With HSE06, we obtain for cubic Cu₃AsS₄ in P4̄3m, no. 215 (+1% uniaxial strain along [110]) a volume of 18 Å³ per atom. As measured, unstrained Cu3AsS4 (Pmn21) has a volume of 18.37 Å³/atom (diffraction).
With PBEsol, we obtain for La6Zn3Cd in Amm2 a volume of 27 Å³ per atom.
With r2SCAN, we obtain for tetragonal NaLiS in P4/nmm, no. 129 a volume of 17 Å³ per atom.
With PET-OMAD-S+D3(BJ) (machine-learned potential), we obtain for MoSTe in R3m a volume of 19 Å³ per atom.